DFT results

Task: estimate the DFT (PBEsol) result for Ba2ZrTiO6 (space group Amm2) (+3% biaxial strain in the (001) plane).
Answer: calculated VBM–CBM gap 2.59 eV
In the lab, unstrained Ba2ZrTiO6 (alloy, Pm-3m) shows a band gap of 3.3 eV (diffuse reflectance).

Task: estimate the PBE+D3(BJ) result for monoclinic TaTiS2Se2 (space group C2/m) (biaxial ε∥ = +1.5%, (100) plane).
Answer: calculated VBM–CBM gap 0.00 eV

Task: estimate the LAK result for a sheet of BiSb5Se9 (ΔL/L0 = +2.4% along the in-plane direction orthogonal to a shortest lattice vector, other dimensions clamped).
Answer: electron affinity χ 4.73 eV

Q: What does DFT (PBE) give for δ-molybdenum mononitride (space group P63mc) (biaxial ε∥ = +1%, (0001) plane)?
A: The strain-induced change in total energy is 3.461 meV per atom and the mean in-plane stress (negative in compression) is 5.672 GPa.

Q: What does PET-OMAD-S+D3(BJ) (machine-learned potential) give for trigonal HfZrSSe3 (space group P3m1) (biaxial ε∥ = +1.5%, (0001) plane) (remark: without LO-TO splitting)?
A: The highest-frequency Γ mode without LO–TO splitting is 317 1/cm.

Task: estimate the DFT (r2SCAN) result for orthorhombic HfTi2WO8 (space group Imm2).
Answer: cell volume per atom 11.2 Å³ per atom

Q: What does PBEsol+D3(BJ) give for a sheet of CaSn3O4 (strained +1% along both in-plane axes)?
A: The strain-induced change in total energy is 1.422 meV per atom and the average in-plane stress (tensile positive) is 0.564 N/m.

Task: estimate the r2SCAN+D3(BJ) result for InGaAlAs3 (space group P3m1).
Answer: Hill-averaged shear modulus GH 38.02 GPa, Young's modulus (Voigt–Reuss–Hill average) 96.72 GPa, single-crystal elastic constant C11 125.4 GPa, single-crystal elastic constant C12 48.29 GPa and single-crystal elastic constant C13 34.12 GPa

Task: estimate the DFT (PBE) result for orthorhombic Mn4NiP (space group Pccm).
Answer: E_f -0.04 eV atom⁻¹

Q: What does SevenNet-0 (machine-learned potential) give for Li2TaNbO6 (space group R3)?
A: The cell volume per atom is 11.0 Å³ per atom.

Q: What does DFT (PBE) give for rhombohedral Ba3IrMn2O9 (space group R3m) (biaxial ε∥ = -4.5%, (0001) plane)?
A: The largest local spin magnetic moment μ_spin is 2.446 Bohr magnetons.

Q: What does GLLB-SC give for orthorhombic ordered Ga0.5Al0.5P (space group Pmc21)?
A: The harmonic average of the effective mass of holes over crystal directions is 0.388 m_0.

Task: estimate the PBEsol0 result for In4Se3S (space group P3m1).
Answer: calculated VBM–CBM gap 1.70 eV

Q: What does PBE+D3(BJ) give for Mg7ZnO8 (space group P2/m) (at 4.5 GPa)?
A: The harmonic average of the effective mass of holes over crystal directions is 2.422 m_0.

Task: estimate the CHGNet 0.3.0 (machine-learned potential) result for monoclinic ordered ZnTe0.75S0.25 (space group Cm) (ε_[010] = +2%, uniaxial).
Answer: cell volume per atom 27.6 Å³ per atom

Q: What does MACE-MPA-0 (machine-learned potential) give for HfMoB4 (space group Pmmm) (remark: without LO-TO splitting)?
A: The highest-frequency Γ mode without LO–TO splitting is 820 1/cm.

Task: estimate the DFT (PBE) result for a sheet of Tl2Ga2SeSTe2 (remark: doubtful).
Answer: electron affinity χ 4.04 eV

Task: estimate the Stillinger-Weber (force field) result for Zn4S3Te (space group P3m1).
Answer: B0 107 GPa

Q: What does DFT (PBE) give for orthorhombic Mn2B2C (space group Cmcm)?
A: The cell volume per atom is 8.0 Å³ per atom.

Q: What does rev-vdW-DF2 give for brucite MgH2O2 (space group P-3m1) ([0001]–[1-100] shear strain: +4.5%)?
A: The strain-induced change in total energy is 1.734 meV per atom and the shear stress is 1.363 GPa.

Q: What does revPBE give for hexagonal CrWN2 (space group P-6m2)?
A: The D(E) averaged from about 0.4 eV below to about 0.4 eV above EF is 0.718 states/eV per atom and the spin polarization near the Fermi level is 42.17 %.

Task: estimate the DFT (r2SCAN) result for tetragonal strontium aluminum niobate (space group P4/mmm).
Answer: E_f -3.29 eV atom⁻¹

Task: estimate the DFT (PBE) result for a sheet of indium(II) telluride (strained -1% along both in-plane axes).
Answer: avg. NN distance rNN 2.845 Å, z_max − z_min of the atomic positions 5.644 Å, shortest Te–neighbor distance in the first coordination shell 2.872 Å and longest Te–X distance (X = first-shell neighbor) 2.872 Å

Q: What does PBE+D3(BJ) give for orthorhombic strontium tin oxide (space group Imma) (remark: doubtful: it includes the strain energy of another functional's geometry)?
A: The E_f is -2.33 eV atom⁻¹.

Q: What does rev-vdW-DF2 give for KNaCl2 (space group P-3m1) (+0.75% biaxial strain in the (0001) plane)?
A: The cell volume per atom is 26.6 Å³ per atom.

Q: What does MACE-MPA-0 (machine-learned potential) give for zinc-blende GaSb (space group F-43m)?
A: The cell volume per atom is 29.8 Å³ per atom.

Task: estimate the DFT (PBEsol) result for NiO (space group R-3m) (+2% uniaxial strain along [11-20]).
Answer: net magnetic moment μ 0.00 μ_B/atom

Q: What does revPBE give for monoclinic Ru2CoNiSi8 (space group C2/m)?
A: The D(E) averaged from about 0.4 eV below to about 0.4 eV above EF is 0.232 states/eV per atom.

Q: What does rev-vdW-DF2 give for trigonal MoTiS2Se2 (space group P3m1)?
A: The crystallographic density Dx is 5.188 g/cc, the avg. NN distance rNN is 2.461 Å, the cell length a is 3.341 Å, the c-axis length is 12.12 Å and the average Mo-site bond length (6 nearest neighbors) is 2.504 Å.

Q: What does DFT (PBEsol) give for cubic nickel cobalt sulphide (space group Fd-3m) (biaxial ε∥ = +0.75%, (001) plane)?
A: The crystallographic density Dx is 5.163 g/cc, the avg. NN distance rNN is 2.165 Å, the shortest Ni–neighbor distance in the first coordination shell is 2.144 Å, the longest Ni–X distance (X = first-shell neighbor) is 2.144 Å and the lattice strain perpendicular to the (001) planes is -0.657 %.

Q: What does PBE+D3 give for monoclinic ordered GaP0.875As0.125 (space group Cm) (remark: doubtful)?
A: The effective mass of electrons is 0.25 m_0.

Task: estimate the DFT-LDA result for wurtzite InP (space group P63mc).
Answer: B0 71 GPa
Measurements on InP (cubic, F-43m) find a bulk modulus of 71 GPa.